* LaPaO4 (space group I41/amd): r²SCAN bulk modulus B 194 GPa
* KCoO2 (space group R-3m), no spin: r²SCAN+U average volume per atom 11.0 Å³/atom [experiment: KCoO2 (P4/nmm): volume 14.36 Å³/atom (diffraction)]
* Co<sub>3</sub>Ni (space group P6<sub>3</sub>/mmc): r²SCAN bulk modulus B 228 GPa
* Dy2MgPd2 (space group P4/mbm): r²SCAN ρ(300 K) 36.6 μΩ·cm
* CsSc<sub>2</sub>SbO<sub>6</sub> (space group R-3), temperature: 300: Boltzmann equation in PET-MAD, on a structure that the potential relaxed and DFT didn't average κ<sub>L</sub> at 300 K (MLIP, BTE) 4.76 W/(m K), BTE-calculated κ<sub>latt</sub> in the direction of easiest heat flow at 300 K (ML interatomic potential) 6.73 W/(m K), κ<sub>L</sub> along the lowest-κ direction at 300 K (MLIP, BTE) 0.82 W/(m K), lattice thermal conductivity anisotropy ratio κ<sub>max</sub>/κ<sub>min</sub> at 300 K (BTE, machine-learned potential) 8.26, isotopically pure mean κ<sub>L</sub> at 300 K (MLIP, BTE) 4.77 W/(m K), average phonon linewidth-to-frequency ratio at 300 K from the Boltzmann transport equation with a machine-learned interatomic potential 2.10 %
* iron germanium sulfide (space group Pnma): r²SCAN computed direct band gap 0.41 eV [experiment: band gap 1.36 eV (direct)]
* PbMg<sub>4</sub>GeV<sub>2</sub>O<sub>12</sub> (space group I-42d), temperature: 300: Boltzmann equation in PET-MAD, on a structure that the potential relaxed and DFT didn't relative weight of the Wigner coherence term in κ<sub>lat</sub> at 300 K (BTE with an ML interatomic potential) 42.10 %, MLIP-BTE ratio of four-phonon to total scattering for heat-conducting modes at T = 300 K 3.9 %, mean free path above which phonons carry half of the heat at 300 K (Boltzmann transport, machine-learned potential) 24.3 nm, 300 K lattice thermal conductivity (LTC) along a from the Peierls–Boltzmann equation using a machine-learned potential 1.95 W/(m K), lattice thermal conductivity κ<sub>b</sub> at 300 K from BTE calculations with an ML potential 1.95 W/(m K), phonon thermal conductivity along the c axis at 300 K from the BTE with an ML potential 1.54 W/(m K)
* Ti2C (space group R-3m), spin-orbit: if heavy: r²SCAN with the coupling to phonons γ (r2SCAN, with SOC correction if any) 6.69 mJ/(mol K²)
* NaSbTe<sub>2</sub> (space group R-3m), carriers: electrons: a thermal average over PBEsol's bands (fitted to HSE06's, with spin-orbit coupling) electron conductivity effective mass (HSE06) 0.183 mₑ
* KAgThS3 (space group Cmcm): r²SCAN+rVV10 total magnetic moment per atom 0.00 Bohr magnetons per atom
* Be<sub>3</sub>TeSe<sub>2</sub> (space group Cmc2<sub>1</sub>), bands: hse06, direction: fastest, kelvin: 300, field: 100, length: 50: ensemble Monte Carlo (on r²SCAN's valleys corrected by HSE06) maximum electron drift velocity 1.33 10⁷ cm/s, field required for 90% of maximum electron velocity 240 kV/cm, electron drift velocity under an applied field of 100 kV/cm 0.93 10⁷ cm/s, electron ⟨E⟩ at 100 kV/cm 0.101 eV, average electron velocity over the first 50 nm at 100 kV/cm 0.91 10⁷ cm/s, Monte Carlo electron mobility along the field 270 cm²/Vs
* LaPd<sub>2</sub>B<sub>2</sub>C (space group I4/mmm): r²SCAN formation energy from the elements -0.58 eV atom⁻¹